PBE run on rock salt magnesium monosulfide, +1.5% biaxial strain in the (111) plane finished: mean electron effective mass = 0.35 electron masses
LDA run on Cu2Al2SSe3 (C2) finished: mean electron effective mass = 0.14 electron masses
revPBE run on Ni2AgSn (F-43m) finished: volume = 15.4 Å³ per atom
PBEsol run on Fe2CoPd5 (P4/mmm), +0.75% biaxial strain in the (100) plane finished: density of states within about 0.2 eV of the Fermi level = 0.712 states/eV per atom, spin polarisation near the Fermi level = -55.57 %, largest spin moment on one atom = 3.118 μB, energy relative to the unstrained cell = 1.635 meV/atom, mean in-plane stress, positive in tension = 2.669 GPa
HSE06 run on CsInCl2 (Cmcm) finished: calculated smallest direct gap = 2.691 eV
AM05 run on SnSi4C2Ge3 (Cm) finished: density of states within about 0.2 eV of the Fermi level = 0.063 states/eV per atom
B3LYP run on Ga2AlAs3 (Imm2), +2% uniaxial strain along [010] finished: calculated smallest direct gap = 1.868 eV
r²SCAN run on D023 HfAl3 (I4/mmm) finished: lattice constant a = 3.973 Å, lattice constant c = 17.05 Å, density = 6.401 g/cm³, mean distance to the nearest neighbour = 2.810 Å [experiment: a = 3.989, c = 17.156 Å (ZrAl3 type), density 6.31 g/cm³ (X-ray)]
r2SCAN+D3(BJ) run on Ga4Se3S (P3m1) finished: calculated band gap = 1.38 eV
PBE0 run on Na2Mn2AsSb (P4mm) finished: largest spin moment on one atom = 4.161 μB
PET-OMat-S (machine-learned potential) run on MoCSi (I4mm), +0.8% biaxial strain in the (001) plane finished: lowest optical phonon at the zone centre (negative if imaginary) = 181.2 cm⁻¹
revTPSS run on Co3NiGeSi3 (Pm) (remark: doubtful: it includes the strain energy of another functional's geometry) finished: formation energy = -0.52 eV per atom
PBEsol run on Ta2AlC MAX phase (P63/mmc) finished: density of states within about 0.2 eV of the Fermi level = 0.340 states/eV per atom
r²SCAN run on AlB2-type yttrium diboride (P6/mmm), +2% biaxial strain in the (0001) plane finished: lowest optical phonon at the zone centre (negative if imaginary) = 341.7 cm⁻¹
PBEsol run on half-Heusler TiCoSb (F-43m), +1.2% uniaxial strain along [110] finished: static dielectric constant = 30.8
HSE03 run on plumbous oxide (PbO), 2D sheet, -2.4% uniaxial strain in its plane, at right angles to a shortest lattice vector finished: calculated band gap = 3.49 eV
PBEsol run on Sr2ZrHfO6 (Pmm2), on the lattice of Sr2ZrTiO6 finished: calculated band gap = 3.69 eV
PBEsol run on CdZn4Te5 (R3m) finished: volume = 29.1 Å³ per atom
SevenNet-0 (machine-learned potential) run on Ni5AgSn2 (Amm2), at 5 GPa finished: volume = 13.5 Å³ per atom
PBE run on Ti3Co3Ge2Si (P-6), +4.5% shear strain between [11-20] and [1-100] finished: calculated band gap = 0.00 eV
GFN1-xTB (tight binding) run on Ga3Al4PAs6 (Cm), +1% biaxial strain in the (100) plane finished: volume = 22.8 Å³ per atom
r2SCAN+rVV10 run on Sn2W2S7Se (Pm) finished: density of states within about 0.4 eV of the Fermi level = 0.316 states/eV per atom
PET-OMat-S (machine-learned potential) run on AISe (AgInSe2) (P4/mmm) finished: formation energy = -0.28 eV per atom [experiment: AgInSe2 (I-42d): formation enthalpy -241.8 kJ/mol, or -0.6265 eV/atom]
PBE run on TiTa2Pd5Ni4 (I4/mmm) finished: lattice constant a = 3.838 Å, lattice constant c = 22.84 Å
PBEsol run on Ca3ZnSe4 (Pm-3m) (remark: without LO-TO splitting) finished: highest zone-center phonon frequency = 227 cm⁻¹
PBEsol run on pyrite-type PtSb2 (Pa-3) finished: volume = 22.5 Å³ per atom [experiment: volume 22.28 Å³/atom (diffraction)]
PBEsol run on ZrTi2PdSi4 (Pm), -3% uniaxial strain along [010] (remark: doubtful: the average over energy may be far from the value at the Fermi level itself, and can even change the other way) finished: density of states within about 0.2 eV of the Fermi level = 0.636 states/eV per atom
PBE run on CaMgCo2Al8 (Cmmm), +1% biaxial strain in the (001) plane finished: volume = 18.0 Å³ per atom
PBE+D3(BJ) run on MgH4ZnO4 (P2/m), +2.4% biaxial strain in the (100) plane finished: static dielectric constant = 8.6
LDA run on Hf2TiVN4 (Cmmm), +2% biaxial strain in the (001) plane finished: net magnetic moment = 0.10 μB per atom
PBE run on NiAs-type MoN (P63/mmc), +1.2% uniaxial strain along [0001] finished: lattice constant a = 2.847 Å, lattice constant c = 5.741 Å, density = 9.058 g/cm³, mean distance to the nearest neighbour = 2.182 Å, shortest distance from Mo to its first shell of neighbours = 2.182 Å, longest distance from Mo to its first shell of neighbours = 2.182 Å [experiment: unstrained MoN (hexagonal): density 9.2 g/cm³ (298 K)]
MACE-MPA-0 (machine-learned potential) run on KLiTa2O6 (Pmm2), -0.8% uniaxial strain along [010] finished: energy relative to the unstrained cell = 0.739 meV/atom, uniaxial stress, positive in tension = -2.283 GPa